SnGeSi$_2$O$_8$ (#143) (under 8 GPa pressure) was studied in PBEsol+D3(BJ) (remark: doubtful), where its hole eff. mass (directional harmonic avg.) equals 1.119 m₀.

the scandium gallium aluminum nitride ScGaAl$_2$N$_4$ (#156) ((0001) in-plane biaxial strain of -1.5%) was studied in PBE0, where its calculated VBM–CBM gap equals 4.66 eV.

Within DFT-r2SCAN, Pd is found to have a mean nearest-neighbor separation of 2.768 Å, an a of 3.914 Å and an average distance from the Pd site to its 12 nearest neighbors of 2.768 Å. In the lab, it shows a = 3.891 Å.

Within DFT-PBE, the lead titanium zirconium oxide Pb$_2$TiZrO$_6$ (#225) is found to have a calculated VBM–CBM gap of 2.39 eV.